Computed values

CsRb2Ga9 (space group I-4m2, no. 119)
functional: PET-OMat-S (machine-learned potential)
bulk modulus B: 29 GPa

lead monosulfide, 2D slab
functional: DFT (PBEsol)
electron affinity (EA): 2.9 eV

CoS2 (space group Pa-3), (001) surface, 8.1 Å film
functional: DFT (PBEsol)
near-Fermi-level density of states (DOS, window half-width ≈ 0.2 eV): 0.480 states/eV per atom
maximum local spin moment: 0.000 μB

ordered Si0.25Ge0.75O2 (space group P-4m2, no. 115)
functional: MACE-MPA-0 (machine-learned potential)
remark: doubtful: the cell and its end members may not have kept one structure
mixing energy relative to SiO2 and GeO2 in the Fd-3m structure: 3.892 meV/atom

AgAl (space group R-3m)
functional: PET-OMat-S (machine-learned potential)
mean atomic volume: 17 A^3/atom

fluorite-type CoSi2 (space group Fm-3m), (111) surface, 9.3 Å film
functional: DFT-LDA
work function Φ: 5.3 eV
experiment: CoSi2 (Fm-3m): work function 4.55 eV (polycrystal)

ScInAlN3 (space group P3m1, no. 156), (11-20)-oriented surface, d_slab = 9.4 Å
functional: DFT (PBEsol)
theoretical band gap Eg: 0.4 eV

titanium monosilicide (space group Cmmm, no. 65), (100)-oriented surface, d_slab = 3.6 Å
functional: DFT (r2SCAN)
theoretical band gap Eg: 0.0 eV
experiment: bulk TiSi (Pnma): band gap 0 eV (metallic, no gap)

MnFeNi2 (space group P4/mmm, no. 123), substitutional Cu impurity at the Ni site (Cu(Ni)), 6.25% Cu doping
functional: DFT (PBE)
total spin moment ms of the cell: 59.2 μB
maximum local spin moment: 3.369 μB

TaNbO5 (space group P21/m, no. 11), (010)-oriented surface, d_slab = 5.7 Å
functional: DFT (PBE)
valence band maximum below the vacuum level: 6.0 eV

carborundum (space group Cm, no. 8)
functional: DFT (PBEsol)
mean atomic volume: 11 A^3/atom
experiment: SiC (R3m): volume 10.35 Å³/atom (diffraction)

ordered AgIn0.5Ga0.5Te2 (space group I-4, no. 82)
functional: PET-OMat-S (machine-learned potential)
arithmetic mean of the Voigt and Reuss shear moduli: 14.26 GPa
Hill-averaged Young's modulus: 37.97 GPa
mixing energy relative to AgInTe2 and AgGaTe2 in the I-42d structure: 1.308 meV/atom
ν_VRH: 0.332
longitudinal sound speed in the polycrystalline material: 3.162 km s⁻¹
speed of sound (shear waves, polycrystal): 1.587 km s⁻¹

ordered CdS0.75Te0.25 (space group R-3m, no. 166), (11-20)-oriented surface, d_slab = 3.9 Å
functional: DFT (r2SCAN)
electron affinity (EA): 4.0 eV

InCu3O2 (space group R-3m, no. 166), (0001)-oriented surface, d_slab = 6.5 Å
functional: DFT (PBEsol)
surface energy γ: 0.1 J/m^2

Pt2Ni3 (space group C2/m)
functional: rSCAN
remark: doubtful: it includes the strain energy of another functional's geometry
E_f: -0.1 eV per atom

PdZnAl4 (space group R-3m), In substituting for Zn, 1 in 4
functional: DFT (PBEsol)
substitution energy: 0.7 eV

GeBiSbTe4 (space group R3m), sheet, 1 layer
functional: r²SCAN+rVV10
remark: doubtful: it includes the strain energy of another functional's geometry
E_f: -0.1 eV per atom

ordered Al0.25In0.75P (space group P-43m, no. 215), neutral Al antisite on the In site (Al(In)), 32-atom supercell, referenced to the pure elements
functional: PBEsol+D3
remark: doubtful: it includes the strain energy of another functional's geometry
defect formation energy: -0.6 eV

3R-niobium(IV) sulfide (space group R3m, no. 160), 2D slab, 1-layer slab
functional: RPBE
work function Φ: 6.0 eV

TiNbH4 (space group R-3m, no. 166)
functional: DFT (PBEsol)
a: 3.149 Å
lattice parameter c: 15.40 Å

InGaSe2 (space group R3m), neutral In vacancy, 28-atom cell, from the pure elements
functional: PET-OMat-S+D3(BJ) (machine-learned potential)
defect formation energy: 2.8 eV

aluminium arsenide, film, in (001) orientation,, slab thickness of about 8 Å
functional: DFT (PBE)
work function Φ: 4.8 eV

TiMoS2Se2 (space group P3m1, no. 156), neutral Se antisite on the Mo site (Se(Mo)), 24-atom supercell, referenced to the pure elements
functional: rVV10
defect formation energy: 4.8 eV

TaNbCN (space group P3m1, no. 156)
functional: DFT (PBEsol)
near-Fermi-level density of states (DOS, window half-width ≈ 0.4 eV): 0.505 states/eV per atom

TiNbO4 (space group I-4m2, no. 119)
functional: DFT (PBEsol)
total magnetic moment per atom: 0.1 μ_B/atom

ordered In0.4Ga0.2Al0.4P (space group R3m, no. 160), (11-20)-oriented surface, d_slab = 6.0 Å
functional: r²SCAN0+D4
theoretical band gap Eg: 2.1 eV

lithium iron arsenide (space group P4/nmm, no. 129), (100)-oriented surface, d_slab = 7.6 Å
functional: vdW-DF-C09
total magnetic moment per atom: 0.6 μ_B/atom

ordered AlP0.5As0.5 (space group P-4m2, no. 115), neutral As vacancy defect (Vac(As)), 32 atoms per supercell
functional: DFT-LDA
remark: doubtful: the moment doesn't fit the electron count, so bands are partly filled on this k-mesh
total spin moment ms of the cell: 0.831 μB
maximum local spin moment: 0.037 μB

MgZn2O3 (space group Imm2, no. 44), (010)-oriented surface, d_slab = 4.8 Å
functional: DFT (PBEsol)
electron affinity (EA): 4.0 eV

scandium orthotantalate (space group I-4m2, no. 119), (100)-oriented surface, d_slab = 7.8 Å
functional: DFT (r2SCAN)
valence band maximum below the vacuum level: 7.4 eV

CdNi2O4 (space group Fd-3m, no. 227)
functional: WC
remark: doubtful: it includes the strain energy of another functional's geometry
E_f: -0.9 eV per atom

TaTi2Ge2Si4 (space group P2)
functional: SevenNet-l3i5 (machine-learned potential)
mean atomic volume: 15 A^3/atom